First-principles data

With DFT-LDA, we obtain for ReSeO6 (space group P6/mmm) (at a pressure of 4.5 GPa) (remark: doubtful) a near-Fermi-level density of states (DOS, window half-width ≈ 0.4 eV) of 0.207 states/eV per atom.
Calculations on CdZnPbGeO6 (space group R3) with MACE-MPA-0 (machine-learned potential) yield a single-crystal elastic constant C44 of 23.02 GPa, a Hill-averaged Poisson ratio of 0.367, a polycrystalline longitudinal sound velocity of 4.989 km/s, an aggregate shear-wave velocity V_S of 2.284 km/s and a Debye temperature (elastic) of 331.8 K.
Experimentally, GaN (P63mc) has a shear modulus of 123 GPa (isotropic average of measured elastic constants), a Young's modulus of 287 GPa (wurtzite), a C11 of 373 GPa (wurtzite, 300 K), a C12 of 145 GPa (298 K) and a C13 of 106 GPa (single crystal, 300 K). With DFT-LDA, we obtain for wurtzite GaN (space group P63mc) an arithmetic mean of the Voigt and Reuss shear moduli of 109.8 GPa, a modulus of elasticity (Hill average) of 278.1 GPa, a single-crystal elastic constant C11 of 355.9 GPa, a single-crystal elastic constant C12 of 135.4 GPa and a single-crystal elastic constant C13 of 100.5 GPa.
With GGA-PBEsol, we obtain for Na3BN2 (space group P21/c) (+0.8% biaxial strain in the (100) plane) a harmonic average of the effective mass of holes over crystal directions of 3.429 m_0, an energy difference ΔE with respect to the unstrained lattice of 0.387 meV/atom and a mean biaxial stress (tension positive) of 0.635 GPa.
Calculations on Hf2TiO6 (space group Immm) (keeping the Hf2ZrO6 lattice) with HSE06 hybrid DFT yield a calculated bandgap of 2.97 eV.
Experiment gives SiO2 (P43212) a formation enthalpy of -909.5 kJ/mol (α-cristobalite, 298 K). With GGA-PBEsol, we obtain for α-cristobalite SiO2 (space group P43212) a ΔH_f of -2.77 eV atom⁻¹.
With GGA-PBE, we obtain for A-La2O3 (-4.5% equibiaxial strain in (11-20)) an average electron effective mass of 1.20 m_0.
Calculations on Mg2CuV2O8 (space group P21/c) with PBE+U yield a highest spin magnetic moment among all atomic sites of 0.570 μ_B.
With PET-OMat-S (machine-learned potential), we obtain for W3MoGeSi7 (space group Amm2) (+3% biaxial strain in the (010) plane, other dimensions held) an energy difference ΔE with respect to the unstrained lattice of 35.24 meV/atom and a mean biaxial stress (tension positive) of 12.71 GPa.
With GGA-PBE, we obtain for MnFe2Si (space group Fm-3m) a near-Fermi-level density of states (DOS, window half-width ≈ 0.2 eV) of 1.018 states/eV per atom, an average band velocity magnitude at E_F of 1.324 10⁵ m/s, a degree of spin polarisation around E_F of 97.67 % and a highest spin magnetic moment among all atomic sites of 2.430 μ_B.
Calculations on Al3NSb2 (space group P3m1) (keeping the Al3NAs2 lattice) with r2SCAN meta-GGA yield a ⟨d_NN⟩ of 2.172 Å and a ⟨d⟩ from the Sb site to its 4 NNs of 2.446 Å.
Calculations on CsMnTlF6 (space group Imma) with PBE+U yield a lattice parameter a of 7.818 Å, a unit-cell parameter b of 8.186 Å and a c of 11.27 Å.
Calculations on CdTiPAs (space group R3m) ((0001) in-plane biaxial strain of +2%, no out-of-plane cell relaxation) with PET-MAD-S 1.6 (machine-learned potential) yield a lowest zone-center optical phonon frequency (negative if imaginary) of 56.23 cm-1.
Calculations on InGaNAs (space group P3m1) with SevenNet-l3i5 (machine-learned potential) yield a lowest zone-center optical phonon frequency (negative if imaginary) of 63.04 cm-1.
With HSE06 hybrid DFT, we obtain for Cs4Au6S5 (space group P31m) (+4.5% equibiaxial strain in (0001)) a calculated smallest valence-to-conduction band gap at the same k-point of 3.182 eV.
Experiment gives unstrained TiO2 (α) a density of 4.14 g/cm³. Calculations on TiO2 (space group P3221) (+2.4% equibiaxial strain in (0001)) with GGA-PBE yield a lattice parameter a of 5.887 Å, a c of 6.115 Å, a crystallographic density D_x of 2.168 g/cm^3, a ⟨d_NN⟩ of 1.826 Å, a shortest Ti nearest-neighbour distance of 1.826 Å and a longest Ti bond length in the first coordination shell of 1.826 Å.
With GGA-PBEsol, we obtain for TaPtSi2 (space group P4/mmm) an atomic volume of 14.4 Å^3/atom.
With revPBE, we obtain for Mg2AuAg (space group Fm-3m) (+3% equibiaxial strain in (111)) an atomic volume of 19.6 Å^3/atom.
With GGA-PBEsol, we obtain for MoP2 (space group C2/m) an atomic volume of 14.3 Å^3/atom.
Calculations on InNbO4 (space group Cmmm) with HSE06@PBE yield a calculated bandgap of 4.05 eV.
Experimentally, unstrained KTa0.5Nb0.5O3 (alloy) has a band gap of 3.6 eV. Calculations on K2TaNbO6 (space group R3m) (-2.25% equibiaxial strain in (0001)) with GW (G0W0 from PBE) yield a calculated bandgap of 3.37 eV.
Calculations on CdZnTe2 (space group P3m1) with GLLB-SC yield a calculated smallest valence-to-conduction band gap at the same k-point of 1.351 eV.
Calculations on NaAlGa (space group P4/nmm) with GGA-PBEsol yield a crystallographic density D_x of 3.095 g/cm^3, a ⟨d_NN⟩ of 2.818 Å and a lattice parameter a of 4.053 Å.
With r2SCAN meta-GGA, we obtain for Sr2CaFeO4 (space group Pmmm) a near-Fermi-level density of states (DOS, window half-width ≈ 0.2 eV) of 0.164 states/eV per atom, a degree of spin polarisation around E_F of 35.67 % and a highest spin magnetic moment among all atomic sites of 3.463 μ_B.